Q: What does r2SCAN give for NiP in Cmcm?
A: The enthalpy of formation is -0.42 eV atom⁻¹.

Task: estimate the HSE06 result for Cs2TiF2Br4 in C2/m.
Answer: mass per unit volume 3.612 g cm⁻³, mean distance to the closest neighbouring atom 2.446 Å, cell parameter a 12.76 Å, b 7.758 Å, cell length c 7.655 Å and interaxial angle β in the conventional cell 125.5 degrees

Q: What does Stillinger-Weber (force field) give for ordered Cd₀.₆Hg₀.₄S₀.₂Te₀.₈ in R3m (remark: without LO-TO splitting)?
A: The highest-frequency Γ mode without LO–TO splitting is 329 cm^-1.

Task: estimate the optB88-vdW result for Hf₄CuAl in P4/mmm.
Answer: N(E) within ~0.2 eV of E_F 0.785 states/eV per atom

Q: What does PET-OMat-S (machine-learned potential) give for ScAlSi2 in P-3m1 (on the lattice of YAlSi2)?
A: The Voigt–Reuss–Hill shear modulus is 21.32 GPa, the VRH-averaged elastic modulus E is 56.91 GPa, the stiffness matrix element C11 is 100.2 GPa, the stiffness matrix element C12 is 65.29 GPa, the stiffness matrix element C13 is 31.18 GPa and the stiffness matrix element C33 is 76.76 GPa.

Task: estimate the mBEEF result for Ti5Nb in Amm2 (-3% uniaxial strain along [001]).
Answer: N(E) within ~0.2 eV of E_F 1.320 states/eV per atom

Q: What does HSE06 give for CrRuIrGa in R3m (+2% uniaxial strain along [1-100], other dimensions held)?
A: The magnetic moment is 0.00 μB per atom.

Q: What does rev-vdW-DF2 give for Co₂CuAl₄ in C2/m?
A: The magnetic moment is 0.17 μB per atom.

Q: What does r2SCAN give for Hf2Zr2S7Se in P3m1 (+2% uniaxial strain along [0001])?
A: The harmonic average of the effective mass of holes over crystal directions is 0.327 m_e.

Q: What does HSE06 give for Ba₆ZrO₈ in Fm3̄m (+6.75% shear strain between [110] and [001])?
A: The theoretical E_gap is 3.95 eV.

Task: estimate the PET-OMat-S (machine-learned potential) result for LaCuO3 in Pm-3m (at 4 GPa).
Answer: cell volume per atom 11.3 Å³ per atom
As measured, LaCuO3 (P4/mmm) at ambient pressure has a volume of 11.59 Å³/atom (diffraction).

Task: estimate the r2SCAN result for NiCuAl₂ in P4/mmm.
Answer: cell volume per atom 12.3 Å³ per atom

Q: What does r2SCAN give for Cu₇Si₂ in P3̄m1 (at 6 GPa)?
A: The relative volume change is -3.395 %.

Q: What does LDA give for Ba₂Os₃O₈ in C2/m (remark: doubtful: it includes the strain energy of another functional's geometry)?
A: The enthalpy of formation is -1.96 eV atom⁻¹.

Task: estimate the rVV10 result for C₄H₁₂Pb in Pnma.
Answer: electron effective mass 0.58 m_e

Task: estimate the r2SCAN+rVV10 result for NiAl3 in Pmmm (-2.4% biaxial strain in the (010) plane).
Answer: theoretical E_gap 0.00 eV
Experimentally, unstrained NiAl3 (Pnma) has a band gap of 0 eV (metallic, no gap).

Q: What does MACE-MPA-0 (machine-learned potential) give for TaPd₂Cu in Fmmm?
A: The cell volume per atom is 14.9 Å³ per atom.

Task: estimate the r2SCAN+rVV10 result for BTe in Fmm2 (+1.12% shear strain between [010] and [100]).
Answer: mean distance to the closest neighbouring atom 2.006 Å, smallest first-neighbour distance of tellurium 2.302 Å and distance from Te to its farthest first-shell neighbor 2.304 Å

Q: What does r2SCAN give for HfZr₂PdNi₃P₄ in Pm?
A: The average P-site bond length (first coordination sphere) is 2.521 Å.

Q: What does PBEsol give for ordered Sn₀.₄Ge₀.₃Si₀.₃ in Imm2 (-1.5% biaxial strain in the (001) plane)?
A: The N(E) within ~0.2 eV of E_F is 0.079 states/eV per atom, the elastic strain energy is 3.997 meV/atom and the average in-plane normal stress (+ tensile, − compressive) is -1.576 GPa.

Task: estimate the PBEsol result for CuInTe₂ in I4̄2d (-2.25% uniaxial strain along [001], other dimensions held).
Answer: elastic strain energy 3.418 meV/atom and uniaxial stress (+ tensile, − compressive) -1.580 GPa

Task: estimate the r2SCAN result for Hf4BC3 in Pm-3m.
Answer: cell volume per atom 12.8 Å³ per atom

Q: What does MACE-MPA-0 (machine-learned potential) give for MgCdCoAs₂O₈ in P1 (+0.8% biaxial strain in the (001) plane)?
A: The cell volume per atom is 13.7 Å³ per atom.

Q: What does PBEsol give for In₂Ga₅Sb₇ in R3m?
A: The cell volume per atom is 30.3 Å³ per atom.